hexagonal-diamond germanium
functional: r2SCAN
volume: 22.8 Å3/atom
experimental value: Ge (Fd-3m): volume 22.64 Å³/atom (298 K, diffraction)

ScGe2SbTe5 (P3m1)
functional: rev-vdW-DF2
volume: 29.2 Å3/atom

ordered Ga0.2Al0.8As (R3m), biaxially strained by +1.2% in the (0001) plane
functional: PBE
volume: 24.0 Å3/atom

CsTaS3 (P63mc)
functional: r2SCAN
volume: 28.8 Å3/atom

MnCoSe (F-43m)
functional: LDA
volume: 13.8 Å3/atom

In2B3N5 (R3m)
functional: PBEsol
volume: 9.3 Å3/atom

2H-aluminum phosphide, at a pressure of 2 GPa
functional: PET-OMAD-S (machine-learned potential)
volume: 20.0 Å3/atom

In6AlPAs6 (Cm), biaxially strained by +2% in the (010) plane
functional: r2SCAN
volume: 27.9 Å3/atom

CePdAs (P63/mmc)
functional: PBEsol
volume: 20.5 Å3/atom

Co3Ag3Sn2 (Pmm2), biaxially strained by +2% in the (100) plane
functional: PBE
volume: 16.8 Å3/atom

hexagonal vanadium diboride
functional: r2SCAN
volume: 7.8 Å3/atom
experimental value: volume 7.82 Å³/atom (diffraction)

ordered Zr0.5Ti0.5O2 (Cm)
functional: rigid-ion Morse (force field)
volume: 13.7 Å3/atom

WFeCo2P2 (Pmc21), biaxially strained by -4.5% in the (001) plane
functional: PBE
volume: 11.2 Å3/atom

Cd2SeSO8 (Amm2)
functional: PBE+D3(BJ)
volume: 14.0 Å3/atom

InGaPAs (R3m), biaxially strained by -1.5% in the (0001) plane
functional: PET-MAD-S 1.6 (machine-learned potential)
volume: 23.7 Å3/atom

HfMoN2 (P-6m2), biaxially strained by +0.5% in the (11-20) plane
functional: RPBE
volume: 11.1 Å3/atom